Simulation summary

In the lab, Ni3Si (Pm-3m) shows a formation enthalpy of -149 kJ/mol (298 K). beta1-Ni<sub>3</sub>Si was studied in LDA (remark: doubtful: it includes the strain energy of another functional's geometry), where its enthalpy of formation equals -0.54 eV atom⁻¹.

Ca<sub>2</sub>In<sub>3</sub> in #43 was studied in r2SCAN+rVV10+SOC (remark: doubtful: it includes the strain energy of another functional's geometry), where its enthalpy of formation equals -0.53 eV atom⁻¹.

Within PET-OMat-S (machine-learned potential), La<sub>3</sub>LuCr<sub>4</sub>C<sub>2</sub>Si<sub>4</sub> in #38 is found to have an enthalpy of formation of -0.48 eV atom⁻¹.

CrIr<sub>2</sub>Rh in #40 was studied in r2SCAN-L (remark: doubtful: it includes the strain energy of another functional's geometry), where its enthalpy of formation equals -0.17 eV atom⁻¹.

Within MACE-MPA-0 (machine-learned potential), FeCo<sub>2</sub>Ni<sub>4</sub> in #160 is found to have an enthalpy of formation of 0.01 eV atom⁻¹.

Within r²SCAN, LaY<sub>3</sub>Hf<sub>4</sub>O<sub>14</sub> in #166 is found to have an enthalpy of formation of -3.94 eV atom⁻¹.

Hf2PdP2 in P63/mmc was studied in r²SCAN, where its enthalpy of formation equals -1.13 eV atom⁻¹.

Ti2In3 in P4/m was studied in r²SCAN, where its enthalpy of formation equals -0.21 eV atom⁻¹.

Within LDA, Mg<sub>2</sub>Y<sub>3</sub>Sc in #123 (remark: doubtful: it includes the strain energy of another functional's geometry) is found to have an enthalpy of formation of 0.00 eV atom⁻¹.

Ta<sub>2</sub>VMo<sub>3</sub> in #166 was studied in OFR2 (remark: doubtful: it includes the strain energy of another functional's geometry), where its enthalpy of formation equals -0.05 eV atom⁻¹.

ordered NbSe<sub>0.25</sub>S<sub>1.75</sub> in #156 was studied in rVV10, where its enthalpy of formation equals -1.10 eV atom⁻¹.

Ca2Cu2Ga in C2/c was studied in HSE (remark: doubtful: it includes the strain energy of another functional's geometry), where its enthalpy of formation equals -0.26 eV atom⁻¹.

SnSO in #198 was studied in GGA-PBEsol, where its enthalpy of formation equals -0.89 eV atom⁻¹.

As measured, In2S3 (I41/amd) has a formation enthalpy of -360 kJ/mol (298 K, thermochemical tables). In<sub>2</sub>S<sub>3</sub> in #11 was studied in GGA-PBEsol, where its enthalpy of formation equals -0.57 eV atom⁻¹.

Within PET-OMat-S (machine-learned potential), V<sub>2</sub>MoAu in #129 is found to have an enthalpy of formation of -0.07 eV atom⁻¹.

CsUTiTe5 in Pmma was studied in LDA (remark: doubtful: it includes the strain energy of another functional's geometry), where its enthalpy of formation equals -0.76 eV atom⁻¹.

Sb<sub>4</sub>In<sub>2</sub>SeS<sub>7</sub>Cl<sub>2</sub> in #1 was studied in GGA-PBEsol, where its enthalpy of formation equals -0.49 eV atom⁻¹.

Nb<sub>2</sub>Te in #12 was studied in GGA-PBEsol, where its enthalpy of formation equals -0.31 eV atom⁻¹.

Within GGA-PBEsol, Hf<sub>2</sub>TiO<sub>6</sub> in #136 is found to have an enthalpy of formation of -3.36 eV atom⁻¹.

Within HSE, MoCo<sub>2</sub> in #63 (remark: doubtful: it includes the strain energy of another functional's geometry) is found to have an enthalpy of formation of 0.63 eV atom⁻¹.

Mg<sub>3</sub>S<sub>2</sub>Se in #71 was studied in GGA-PBEsol, where its enthalpy of formation equals -1.41 eV atom⁻¹.

Within GGA-PBEsol, KMgCuSe<sub>2</sub> in #13 is found to have an enthalpy of formation of -0.88 eV atom⁻¹.

Within r²SCAN, Pb<sub>4</sub>CdTe<sub>5</sub> in #12 is found to have an enthalpy of formation of -0.48 eV atom⁻¹.

Sr3SiO in Pnma was studied in SevenNet-l3i5+D3(BJ) (machine-learned potential), where its enthalpy of formation equals -1.41 eV atom⁻¹.